Simulation summary

DFT (PBEsol) run on AgSn₂ (Fm3̄m, No. 225), cell parameters taken from CuSn₂ (remark: doubtful) finished: density of states within about 0.2 eV of the Fermi level = 0.445 states/eV per atom, mean Fermi velocity = 11.16 10⁵ m/s
DFT (PBEsol) run on Cs2Zn2AsP (C2/m) finished: volume = 28.6 Å³/atom
HSE06 hybrid DFT run on AlIn₂N₅Y₂ (R3̄m, No. 166) finished: lowest optical phonon at the zone centre (negative if imaginary) = 78.51 cm⁻¹
PET-MAD-S 1.6 (machine-learned potential) run on AgAl₅Se₈ (F4̄3m, No. 216) finished: volume = 21.9 Å³/atom
MACE-MPA-0 (machine-learned potential) run on Ge₃Ni₂Ru (P4/mmm, No. 123) finished: elastic constant C11 = 213.3 GPa, elastic constant C12 = 115.1 GPa, elastic constant C13 = 125.4 GPa, elastic constant C33 = 155.0 GPa, elastic constant C44 = -10.03 GPa
DFT (PBEsol) run on InAl5Sb6 (R3) finished: elastic constant C33 = 105.5 GPa, elastic constant C44 = 21.56 GPa, Poisson's ratio (Hill average) = 0.280, Vickers hardness (empirical estimate) = 4.034 GPa, longitudinal speed of sound in a polycrystal = 4.403 km/s, transverse speed of sound in a polycrystal = 2.435 km/s
mBEEF run on HfScB4 (P6/mmm) finished: theoretical band gap = 0.00 eV
GFN1-xTB (tight binding) run on InGa3AlN5 (R3m), +1.6% biaxial strain in the (0001) plane finished: lowest optical phonon at the zone centre (negative if imaginary) = 53.59 cm⁻¹
r2SCANh run on AgB₂CuS₄ (I4̄, No. 82), +2.4% biaxial strain parallel to (100) finished: theoretical band gap = 2.88 eV
rVV10 run on ordered Mg₀.₂₅Hg₀.₅Zn₀.₂₅Se (R3m, No. 160), uniaxial strain ∥ [0001]: +2.4% finished: volume = 28.5 Å³/atom
DFT (PBEsol) run on L12 GeNi₃ finished: lowest optical phonon at the zone centre (negative if imaginary) = 171.9 cm⁻¹
r2SCAN+D4 run on hexagonal SeZn, -1.5% biaxial strain parallel to (101̄0) (remark: without LO-TO splitting) finished: highest zone-center phonon = 228 cm-1 [expt.: unstrained SeZn (zinc blende, F-43m): highest zone-centre phonon 205 cm⁻¹ (powder, 300 K, Raman scattering)]
r2SCAN meta-GGA run on CuMgPtTi (F4̄3m, No. 216) finished: volume = 15.0 Å³/atom
HSE06 hybrid DFT run on HfZrSiGeO8 (I-4m2) finished: theoretical band gap = 6.65 eV
TASK run on InKMg₂S₄ (I4̄2m, No. 121) (remark: doubtful) finished: hole mass (harmonic mean over directions) = 1.664 m_e
PBEsol+DMFT run on Cu₃Ti₅ (P4̄m2, No. 115) finished: largest lasting moment of a d shell in the paramagnet = 0.420 μB, largest instantaneous moment of a d shell = 1.709 μB, mass enhancement of the quasiparticles = 1.243
r2SCAN meta-GGA run on GaAl2N2P (P21) finished: transverse speed of sound in a polycrystal = 4.818 km/s, elastic Debye temperature = 672.4 K
PBEsol+SOC run on SnTi3CGe3 (P3m1) finished: density of states within about 0.2 eV of the Fermi level = 0.730 states/eV per atom
TM run on ordered Mg₀.₂₅Hg₀.₇₅S (P4̄3m, No. 215) finished: electron effective mass = 0.08 m_e
HISS run on NiAs-type PtSn, +0.75% biaxial strain parallel to (0001) (remark: without LO-TO splitting) finished: highest zone-center phonon = 201 cm-1
rVV10 run on CH₂ClF (P2₁, No. 4), under 1 GPa finished: volume = 11.8 Å³/atom [expt.: CH2ClF (P21) at ambient pressure: volume 13.39 Å³/atom (30 K, diffraction)]
PET-MAD-S 1.6+D3(BJ) (machine-learned potential) run on AgAs₂Ga₃Se₂ (P4̄m2, No. 115) finished: bulk modulus = 60 GPa
TM run on Sr3AlO (Pm-3m) finished: volume = 27.3 Å³/atom
r2SCAN+D4 run on Ga₂O₄Zn (Imma, No. 74) finished: theoretical band gap = 2.13 eV